[GGA-PBEsol] tetragonal Nb2Ti2C3N in I4/mmm: density of states within about 0.4 eV of the Fermi level = 0.330 states/eV per atom, energy of mixing from NbTiN2 and NbTiC2 in the P4/mmm structure = -29.91 meV/atom
[GGA-PBE] SnSiO4, slab cut parallel to the (100) plane, thickness ≈ 9 Å, indices referred to the ordered cell, Se substituted for the outermost O: ionization potential = 5.1 eV
[GGA-PBEsol] hexagonal Zr-Cu-Au-Pb compound Zr3Cu3AuPb2 in P-62m: density = 10.71 g/cm³, mean distance to the nearest neighbour = 2.661 Å, lattice constant a = 6.677 Å, lattice constant c = 4.321 Å, mean distance from Cu to its 6 nearest neighbours = 2.632 Å, mean distance from Au to its 6 nearest neighbours = 2.632 Å
[PBE+D3(BJ)] Sn2SeS3 in P-3m1: volume = 23 Å³ per atom
[DFT-LDA] SrCa3 in Pm-3m: transverse speed of sound in a polycrystal = 1.897 km/s, elastic Debye temperature = 185.9 K
[GGA-PBE] monoclinic nickel cadmium sulfide (Ni3Cd3S4) in Pm, P-for-S substitution (PS) (next to 1 Ni), dopant: P, 12.5% (remark: doubtful): density of states within about 0.4 eV of the Fermi level = 0.459 states/eV per atom
[PBE+D3] Cd8S5Se3 in P3m1, I substituting for S (site 3 of 5), 1 in 15 (remark: doubtful: it includes the strain energy of another functional's geometry): substitution energy = 1.0 eV
[HSE] orthorhombic vanadium pentoxide in Pmmn, (010)-oriented surface, 17.3 Å thick: electron affinity = 5.2 eV [experiment: V2O5 (Pmmn): electron affinity 6.46 eV]
[PBE+D3] rhombohedral cadmium zinc tin oxide (CdZnSn2O6) in R3: computed widest gap near the Fermi level = 1.018 eV, computed gap between filled and empty levels = 1.018 eV
[GGA-PBEsol] trigonal Ta-Nb-Cr compound TaNb3Cr8 in P3m1: volume = 14 Å³ per atom
[DFT-LDA] trigonal H2P2ZrO6 in P-3m1, nanosheet, thickness 1 layer: ionization potential = 6.7 eV
[GGA-PBE] monoclinic hafnium tin selenide (HfSn2Se6) in C2/m, nanosheet, 2 layers thick: ionization potential = 5.9 eV
[SevenNet-0 (machine-learned potential)] Ti2MnCo in Fm-3m, neutral Ti vacancy, 32-atom cell, from the pure elements: formation energy = 2.9 eV
[PET-OMAD-S (machine-learned potential)] orthorhombic SnSeS in Imma: volume = 24 Å³ per atom
[MS2] rhombohedral GaBSb2 in R3m, (11-20)-oriented surface, 8.1 Å thick (remark: doubtful: it includes the strain energy of another functional's geometry): surface energy = 0.5 J/m²
[PET-OMat-S (machine-learned potential)] tetragonal cadmium zinc telluride (Cd2ZnTe3) in I-4m2: formation energy = -0.5 eV per atom
[PET-OMAD-S+D3(BJ) (machine-learned potential)] trigonal yttrium silver selenide (YAgSe2) in P3m1 (remark: without LO-TO splitting): highest zone-center phonon frequency = 221 cm⁻¹
[DFT-LDA] Mo4Se4TeS3 in Cm, Sb substituting for Se (site 1 of 4), 1 in 8 (remark: doubtful: it includes the strain energy of another functional's geometry): substitution energy = 2.0 eV
[GGA-PBEsol] wurtzite indium nitride, (10-10)-oriented surface, 12.3 Å thick: ionization potential = 5.2 eV
[GGA-PBE] monoclinic YAuH2O4 in Pm: volume = 11 Å³ per atom
[PBE+rVV10L] zinc blende cadmium telluride in F-43m, Sb-for-Te substitution (SbTe), 1-in-16 replacement: computed widest gap near the Fermi level = 0.474 eV, computed gap between filled and empty levels = 0.000 eV [experiment: undoped CdTe (F-43m): band gap 1.44 eV]
[GGA-PBE] HfTiSi2 in Pmc21, Ag substituting for Ti, 1 in 8: substitution energy = 3.1 eV
[MEAM (force field)] wurtzite AlN in P63mc, (10-10) surface, 5.4 Å film: surface energy = 1.6 J/m²
[DFT-LDA] Hf in P6/mmm, (0001) surface, 7.1 Å film: work function = 3.5 eV [experiment: Hf (hcp, P63/mmc): work function 3.9 eV (photoemission)]